Computed values

Experiment gives AlAs (zinc blende, F-43m) at ambient pressure a band gap of 2.1 eV (photoresponse of surface barrier contact). B3PW91 predicts that AlAs (P = 2 GPa) has a computed band gap of 2.7 eV.

WC predicts that PbSi5N8 (R-3m) has an electron effective mass of 0.29 m_e.

r²SCAN gives Mn5Tl3O14 (P31m) a largest spin moment on one atom of 2.640 μB.

PBEsol gives VO2 (I4/mmm) (no spin) a density of states within about 0.4 eV of the Fermi level of 0.686 states/eV per atom and an energy relative to the ferromagnetic start of 33.35 meV per V atom.

r²SCAN predicts that α-Br3CsPb (-3% uniaxial deformation along [110]) (remark: without LO-TO splitting) has a highest zone-center phonon of 100 cm-1.

PET-OMat-S (machine-learned potential) predicts that CrMnB8 (P2/m) (remark: without LO-TO splitting) has a highest zone-center phonon of 928 cm-1.

PBE predicts that Ag2AuIn (P3m1) (biaxial ε∥ = +1.2%, (11-20) plane) has a mean in-plane stress, positive in tension of 0.328 GPa.

r2SCAN+D3(BJ) gives WReSe2Te2 (P-6m2) a lattice constant a of 3.370 Å, a lattice constant c of 13.70 Å, a density of 9.654 g/cm³ and a mean distance to the nearest neighbour of 2.620 Å.